PBEsol predicts that ThFeB4 (space group No. 65) has a theoretical VBM–CBM gap of 0.00 eV.
PBE predicts that NaTl-type LiZn (space group No. 227) has a formation enthalpy of -0.21 eV per atom.
r²SCAN predicts that a slab model of the (100) surface of NaGa4 (≈8-Å-thick layer) (remark: doubtful) has a N(E) within ~0.2 eV of EF of 0.367 states/eV per atom.
LAK gives a neutral Sc-on-Si antisite in Sc4Ir7Si6 (space group Im-3m) (34-atom cell) a N(E) within ~0.4 eV of EF of 0.399 states/eV per atom.
optB88-vdW gives a neutral W vacancy (V(W)) in WNbSe3Te (space group No. 156) (supercell of 24 atoms) a N(E) within ~0.4 eV of EF of 0.640 states/eV per atom.
PBE predicts that beta-trilithium arsenate has a density of 3.058 g/cm^3, a mean distance to the closest neighbouring atom of 1.817 Å, a lattice parameter along the a axis of 6.335 Å, a length of lattice vector b of 5.446 Å, a c of 5.029 Å and an average distance d_avg from As to the 4 nearest atoms of 1.727 Å. In experiments on it, the density is 3.07 g/cm³ (orthorhombic, 288 K) and a = 6.276 Å (powder X-ray diffraction, on the paper's own axes).
r²SCAN gives In2SeS (space group No. 186) a theoretical VBM–CBM gap of 1.06 eV.
PBE gives CsCl-type ruthenium aluminide a N(E) within ~0.4 eV of EF of 0.754 states/eV per atom.
PBE+D3(BJ) predicts that an atomically thin sheet of indium monosulfide (space group No. 12) (thickness 1 layer) has an electron affinity (EA) of 3.72 eV.
PBEsol gives Al4P3As (space group No. 38) a volume per atom of 21.1 Å³/atom.
PBE gives the (110) surface of Sc2BC2 (space group I4/mmm) (9.4 Å film) a mean distance to the closest neighbouring atom of 1.775 Å, a separation of the film's two opposite outermost atomic planes of 7.177 Å and a shortest interatomic contact of 1.479 Å.
PBE0@PBE gives alpha-quartz germania a theoretical VBM–CBM gap of 6.09 eV. Measurements on GeO2 (P3221) find a band gap of 6.6 eV (hexagonal, quartz type).
rev-vdW-DF2 gives a sheet of β-GaS (space group P63/mmc) (2 layers) an ionization potential of 6.16 eV. Experiment gives GaS (P63/mmc) an ionisation energy of 6.5 eV.
PBE predicts that the (010) surface of CeLaAl2Si2 (space group Imm2) (8.5 Å film) has a mean distance to the closest neighbouring atom of 2.677 Å, a separation of the film's two opposite outermost atomic planes of 6.992 Å and a shortest interatomic contact of 2.423 Å.
LDA gives a (10-10)-oriented α-zirconium surface (11.0 Å slab) a work function of 4.21 eV. In the lab, Zr (P63/mmc) shows a work function of 4.13 eV (compact iodide-process wire after prolonged annealing, thermionic emission).
PBE+D3(BJ) gives an atomically thin sheet of W2S3Se (space group No. 8) (thickness 1 layer) a hole eff. mass (directional harmonic avg.) of 0.436 mₑ.
PBE gives a (111)-oriented fluorite-type PtSn2 surface (11.3 Å slab) a N(E) within ~0.2 eV of EF of 0.436 states/eV per atom.
PBE predicts that a (100)-oriented orthorhombic magnesium silicon nitride surface (13.2 Å slab) has an ionization potential of 4.80 eV.
PBEsol+D3(BJ) gives Cd2Cl3Br (space group No. 156) a theoretical VBM–CBM gap of 2.70 eV.
PBE predicts that PrHg2 (space group No. 191) (remark: not the ground state) has a lattice parameter along the a axis of 5.141 Å, a c of 3.376 Å, a density of 11.65 g/cm^3, a mean distance to the closest neighbouring atom of 3.104 Å and a shortest interatomic contact of 2.968 Å.
PBEsol predicts that the (11-20) surface of GaAl4PSb4 (space group R3m) (4.3 Å film) has an ionization potential of 5.22 eV.
PBE predicts that Nb2Mn (space group No. 164) has a Debye temperature derived from elastic moduli of 368.1 K.
r²SCAN predicts that Ba substituting for Na in monoclinic NaOH (space group P21/m) (6.25% Ba) has a lattice parameter along the a axis of 3.390 Å, a length of lattice vector b of 3.450 Å, a c of 6.340 Å, an avg. dopant–NN distance (11 neighbors) of 2.803 Å and a relative change in mean atomic volume of 13.80 %.
r2SCAN+D3(BJ) gives an atomically thin sheet of SnSSe (space group No. 12) (2-layer-thick film) a cleavage energy of 0.30 J m-2.